DFT results

Crystal; Symmetry; System; Method; Average volume per atom [Å³ per atom]; lab value
ordered Ge0.625Si0.375; P3m1; +0.5% uniaxial strain along [11-20]; GFN1-xTB (tight binding); 23.5; -
ordered In0.5Ga0.5P0.5Sb0.5; Pmm2; -; PBE+D3+SOC; 27.9; -
silver niobium phosphide AgNbP2; R-3m; -; PBEsol; 16.4; -
Hf2NO; R-3m; -; LDA; 11.2; -
TiFe3O6; R3; -; PBEsol; 9.7; -
lanthanum gold cobalt germanide LaAuCoGe2; I-4m2; -; PBEsol; 18.5; -
In2PAs; P-4m2; +1% biaxial strain in the (001) plane; GFN1-xTB (tight binding); 27.5; -
In-Pb compound InPb; Pm-3m; -; PBE; 29.9; -
Zn6S3SeTe2; P3m1; -; PET-OMat-S (machine-learned potential); 23.7; -
ordered AlP0.875Sb0.125; R3m; -; LDA; 20.9; -
Sr2CaGa3Ge3H3; R3; -; r²SCAN; 18.6; -
zinc oxide ZnO; -; -; MACE-MPA-0 (machine-learned potential); 12.4; volume = 11.90 Å³/atom (293 K, diffraction)
ordered In0.4Ga0.4Al0.2As; Cm; +1% uniaxial strain along [001]; MACE-MPA-0 (machine-learned potential); 26.0; -
BeBrCl; Pbam; -1% uniaxial strain along [001]; PBE+D3(BJ); 24.4; -
ordered Ti0.5Zr0.5C; P4/mmm; -; r²SCAN; 11.7; -
Na6GeSe; P-6m2; -; MACE-MPA-0 (machine-learned potential); 27.1; -